| crystal | symmetry | theory | remark | formation energy from the elements [eV per atom] | observed |
|---|---|---|---|---|---|
| Rh1 Ru1 Zr2 | Fm-3m, #225 | SCAN | - | -0.8 | - |
| Cu1 Ru1 | I4_1/amd, #141 | r²SCAN | - | 0.2 | - |
| LaCu2B2C | I4/mmm | PBEsol | - | -0.2 | - |
| Ag1 Au2 Ba1 Zn2 | P-3m1, #164 | r²SCAN | - | -0.4 | - |
| In2 N4 Sc1 Y1 | P2/m, #10 | LDA | - | -1.3 | - |
| Cd1 O6 Pb2 Zn3 | C2, #5 | HSE06 | - | -1.1 | - |
| Al3 Ga4 N1 P6 | R3m, #160 | r²SCAN | - | -0.6 | - |
| Al1 Nb1 O4 | P2/c, #13 | PBEsol | - | -2.9 | - |
| PbGe5C2 | Pmm2 | HSE06 | - | 0.6 | - |
| Si4 Ta3 | I4/mmm, #139 | PET-OMat-S (machine-learned potential) | - | -0.3 | - |
| Ga1 Nb1 Pd1 | P6_3/mmc, #194 | SevenNet-0 (machine-learned potential) | - | -0.5 | - |
| Al2 Co3 Ge1 | P4/mmm, #123 | r²SCAN | - | -0.4 | - |
| Ta2SnVS8 | Pmm2 | r2SCAN+D3(BJ) | - | -0.9 | - |
| Ru1 Y1 | P6_3/mmc, #194 | r2SCAN+D3(BJ) | - | -0.3 | - |
| CdMgSSe | R3m | mBEEF | doubtful: it includes the strain energy of another functional's geometry | -1.1 | - |
| InGaNAs | Pmn21 | MS2 | doubtful: it includes the strain energy of another functional's geometry | -0.1 | - |
| Zn5InGe | P4/mmm | HSE06 | doubtful: it includes the strain energy of another functional's geometry | 0.1 | - |
| Ga2 Pt1 Rh3 | P2/m, #10 | HSE06 | - | -0.6 | - |
| Ge1 O8 Si1 Sn2 | C2/m, #12 | PBEsol | - | -1.9 | - |
| SrGeF | R-3m | LDA | doubtful: it includes the strain energy of another functional's geometry | -2.4 | - |
| O6 Sb1 Sc1 Sr2 | I4/m, #87 | r2SCAN+D3(BJ) | - | -3.0 | - |
| Ba2 Co1 Cu2 O2 Se2 | I4/mmm, #139 | mBEEF | doubtful: it includes the strain energy of another functional's geometry | -1.4 | - |
| PtCu3 | R-3m | HSE06 | - | -0.1 | PtCu3 (Pm-3m): formation enthalpy = -43.19 kJ/mol (powder, direct synthesis calorimetry) |
| Cr3 S6 V1 | R-3, #148 | PBEsol | not the ground state | -0.8 | - |
| Ag2 Br3 Cl1 Cs1 Tl1 | P1, #1 | PBEsol | - | -0.9 | - |
| SrTiPd2Al | I-4m2 | MACE-MPA-0 (machine-learned potential) | - | -0.6 | - |
| Ag1 Ga2 Si5 | C2/m, #12 | PBEsol | - | 0.3 | - |
| CsInO2 | R-3m | LDA | doubtful: it includes the strain energy of another functional's geometry | -1.7 | - |
| Sn2Hg2ZnS5 | I-4m2 | r²SCAN | - | -0.3 | - |
| LuMoN3 | Ama2 | r2SCAN+rVV10 | - | -1.1 | - |
| K3 S1 Se3 Ta1 | Cm, #8 | r²SCAN | - | -1.3 | - |
| Pd1 Pt1 Rh1 Zr1 | Pmmm, #47 | r²SCAN | - | -0.9 | - |